crystal	space group	system	functional	remark	result	expt.
Cu$_{3}$Ni	Pm$\bar{3}$m	-	PBE	-	theoretical band gap 0.00 eV	Cu0.75Ni0.25 (alloy, Fm-3m): band gap = 0 eV (metallic, no gap)
TaNbN$_{2}$	P$\bar{6}$m2	-	PET-OMat-S (machine-learned potential)	-	B$_{0}$ 338 GPa	-
CdCl2-type CoCl$_{2}$	R$\bar{3}$m	2D sheet, 2L	PBEsol0	-	theoretical band gap 4.82 eV	CoCl2 (R-3m): band gap = 3.9 eV (film, 1 layer, scanning tunnelling spectroscopy at low temperature)
Co$_{3}$Sn$_{2}$S$_{2}$	R$\bar{3}$m	Ge substituting for Sn ($\mathrm{Ge_{Sn}}$) (6-fold site), site fraction 1/8	PBEsol	-	electronic DOS in a window of about ±0.4 eV centered on the Fermi energy 0.545 states/eV per atom; DOS spin polarization near E$_{F}$ 16.28 %; M$_{tot}$ per cell 3.689 μ_B; highest spin magnetic moment among all atomic sites 0.315 μ_B	-
TiSnSe$_{4}$	P$\bar{3}$m1	Sb substituting for Se ($\mathrm{Sb_{Se}}$) (next to 3 Ti), site fraction 1/16	r²SCAN+rVV10	-	electronic DOS in a window of about ±0.4 eV centered on the Fermi energy 0.285 states/eV per atom	-
WMo$_{3}$Se$_{4}$Te$_{4}$	P3m1	Bi substituting for Te ($\mathrm{Bi_{Te}}$) (site 1 of 4), site fraction 1/12	HSE06	doubtful	M$_{tot}$ per cell 0.500 μ_B; highest spin magnetic moment among all atomic sites 0.068 μ_B	-
ZnTiO3	Pna21	-	MACE-MPA-0 (machine-learned potential)	-	B$_{0}$ 139 GPa	-
(100) Ta$_{2}$Nb$_{3}$WC$_{6}$ surface	C2/m	film 9.4 angstroms in thickness	PBE	doubtful: it includes the strain energy of another functional's geometry	γ$_{surf}$ 3.03 J/m^2	-
hexagonal HfB$_{2}$	-	Ga substituting for B ($\mathrm{Ga_{B}}$), site fraction 1/16	PBEsol	-	electronic DOS in a window of about ±0.4 eV centered on the Fermi energy 0.103 states/eV per atom	-
(100) tetragonal SrTiO$_{3}$ surface	-	film 8.2 angstroms in thickness	LDA	-	electron affinity 4.02 eV	SrTiO3 (Pm-3m): electron affinity = 3.9 eV
AsPTe$_{3}$	C2/m	2D sheet, 3L	PET-OMAD-S+D3(BJ) (machine-learned potential)	-	energy of cleavage 0.93 J/m^2	-
Mg$_{2}$ZnCl$_{6}$	-	2D sheet	HSE06	-	electron affinity 2.47 eV	-